When tetragonal LaVO4 (I41/amd) is calculated with PET-OMAD-S (machine-learned potential), the Hill shear modulus is 30.04 GPa, the Young's modulus (Voigt–Reuss–Hill average) is 77.26 GPa, the C11 is 104.0 GPa, the C12 is 4.02 GPa, the C13 is 44.27 GPa and the C33 is 207.9 GPa. When Rb6OPo2 (P-3m1) is calculated with PBEsol (remark: doubtful), the hole effective mass (harmonic mean over directions) is 0.796 m_0. When the Ag-Cu-Al compound AgCu$_{2}$Al (I-4m2) is calculated with r2SCAN+SOC, the ΔE$_{f}$ is -0.1 eV/atom. We ran r2SCAN on Na$_{3}$H$_{2}$At (I4/mmm) ((001) in-plane biaxial strain of -1%) and found that its strain energy is 0.734 meV atom⁻¹ and its average in-plane stress (tensile positive) is -0.579 GPa. When Si$_{2}$CGe (P6$_{3}$mc) is calculated with N12 (remark: without LO-TO splitting), the maximum zone-center phonon frequency (no LO-TO splitting) is 731 1/cm. We ran r2SCAN on ZnMoN2 (P63/mmc) (+1.5% biaxial strain in the (10-10) plane) (remark: without LO-TO splitting) and found that its maximum zone-center phonon frequency (no LO-TO splitting) is 721 1/cm. We ran r2SCANh on RbAuSe (rubidium gold selenide) (Cmcm) and found that its average volume per atom is 33 Å³ per atom. Experiment gives it a volume of 31.76 Å³/atom (diffraction). When the Sc-Zn-Ga compound ScZnGa$_{5}$ (P4/mmm) is calculated with LDA, the ΔE$_{f}$ is -0.3 eV/atom. When SrPdP (strontium palladium phosphide) (I4$_{1}$md) (under uniaxial strain of -1.5% in the [100] direction) is calculated with r2SCAN, the length of lattice vector c is 14.49 angstrom, the density is 5.782 g/cm^3, the ⟨d$_{NN}$⟩ is 2.675 angstrom, the shortest Sr nearest-neighbour distance is 3.182 angstrom, the maximum first-shell Sr–neighbour separation r$_{max}$ is 3.231 angstrom and the average strain perpendicular to the loading direction is 0.422 %. When Y$_{2}$InSe (yttrium indium selenide) (R-3m) is calculated with HSE06 (remark: doubtful: it includes the strain energy of another functional's geometry), the ΔE$_{f}$ is -1.3 eV/atom. We ran LDA (VWN) on Ni2CuAuSn8 (I4/mmm) (remark: doubtful: it includes the strain energy of another functional's geometry) and found that its formation energy referenced to the P4/mmm phases of NiCuSn$_{4}$ and NiAuSn$_{4}$ is 3.793 meV atom⁻¹. We ran r2SCAN on TiWNbC3 (P3m1) and found that its average volume per atom is 11 Å³ per atom.